Calculated properties

1. intermetallic InSn (P3m1): LDA cell volume per atom 25.5 Å³ per atom
2. Sc2InAlO6 (scandium indium aluminum oxide) (P-6m2): MACE-MPA-0+D3(BJ) (machine-learned potential) cell volume per atom 11.8 Å³ per atom
3. BaMnSb2 (barium manganese antimonide) (I4/mmm): PBEsol cell volume per atom 28.7 Å³ per atom [experiment: volume 31.22 Å³/atom (diffraction)]
4. rock-salt SnSe, +1.5% biaxial strain in the (001) plane: LDA cell volume per atom 26.2 Å³ per atom [experiment: unstrained SnSe (Fm-3m): volume 27.27 Å³/atom (diffraction)]
5. cubic perovskite ZrBaO3, at 3 GPa: PET-OMat-S (machine-learned potential) cell volume per atom 14.9 Å³ per atom [experiment: ZrBaO3 (Pm-3m) at ambient pressure: volume 14.73 Å³/atom (diffraction)]
6. Al (Fm-3m): PBE+D3(BJ) cell volume per atom 15.8 Å³ per atom [experiment: volume 16.41 Å³/atom (diffraction)]
7. Sn4SSeTe2 (P2/m), -3% biaxial strain in the (001) plane: PBE cell volume per atom 28.4 Å³ per atom
8. ZrTiH2 (zirconium titanium hydride) (Pmmm), +1% uniaxial strain along [010]: RPBE cell volume per atom 11.9 Å³ per atom
9. ZrTiO4 (zirconium titanium oxide) (I-4m2), -2% biaxial strain in the (001) plane: PBE cell volume per atom 13.0 Å³ per atom
10. Nb3TaO8 (niobium tantalum oxide) (C222), at 16 GPa: r2SCAN cell volume per atom 11.0 Å³ per atom
11. wurtzite BAs (P63mc): PBEsol cell volume per atom 13.6 Å³ per atom [experiment: BAs (F-43m): volume 13.63 Å³/atom (diffraction)]
12. SrHCl (P4/nmm): r2SCAN+rVV10 cell volume per atom 19.3 Å³ per atom [experiment: volume 19.50 Å³/atom (diffraction)]
13. BaSrMn2O6 (barium strontium manganese oxide) (P-6m2), spins ferromagnetic: PBE cell volume per atom 13.6 Å³ per atom
14. intermetallic SrScCu10 (P6/mmm), +3% uniaxial strain along [0001]: PET-OMat-S (machine-learned potential) cell volume per atom 15.1 Å³ per atom
15. RhSr4SbO8 (C2/m), +1.5% uniaxial strain along [010]: PET-MAD-S 1.6 (machine-learned potential) cell volume per atom 14.4 Å³ per atom
16. HfW2TiO8 (hafnium tungsten titanium oxide) (Pm), -1% uniaxial strain along [010]: PBEsol cell volume per atom 11.2 Å³ per atom